Computed values

hybrid DFT (HSE06) run on Ta-Sn compound Ta8Sn [#139] (remark: doubtful: it includes the strain energy of another functional's geometry) finished: formation energy = -0.05 eV atom⁻¹
r²SCAN+SOC run on PtTe2 [P-3m1] finished: DOS near E_F (about ±0.4 eV) = 0.386 states/eV per atom
r²SCAN+SOC run on Ti-Ir-Pt compound Ti2Ir3Pt3 [#47], neutral Ir_Pt (next to 6 Ir, 2 Pt and 4 Ti), calculated in a cell of 32 atoms finished: DOS near E_F (about ±0.4 eV) = 0.445 states/eV per atom
HISS run on LaY5As6 [C2/m], (010) surface, 6.2 Å film finished: theoretical energy gap = 0.00 eV
DFT (r2SCAN) run on Sc-Ni-Cu compound Sc2Ni5Cu5 [#47], Hf_Sc (next to 10 Cu and 8 Ni), 1/4 substitution finished: DOS near E_F (about ±0.4 eV) = 0.697 states/eV per atom
HSE12 run on niobium molybdenum tin germanide (Nb3Mo3SnGe) [#146], In_Sn, 1/4 substitution finished: DOS near E_F (about ±0.4 eV) = 0.286 states/eV per atom
hybrid DFT (HSE06) run on alpha-PbO2-type SnO2, Ti_Sn, 1/8 substitution finished: theoretical widest gap in the density of states around E_F = 3.745 eV, theoretical ε(lowest unoccupied) − ε(highest occupied) = 3.745 eV [experiment: SnO2 (Pbcn): band gap 3.74 eV (film, optical transmission)]
sX-LDA run on Pt2 S2 Se4 Zr1 [#8], nanosheet, layer number N = 1 finished: theoretical E_g (direct) = 1.414 eV